Computed values

cubic VPt₃ in Pm-3m, cubic; AM05; magnetic moment 0.31 μ_B/atom [measured: saturation moment per atom 0.025 μB (4.2 K, high-field magnetization to 150 kOe)]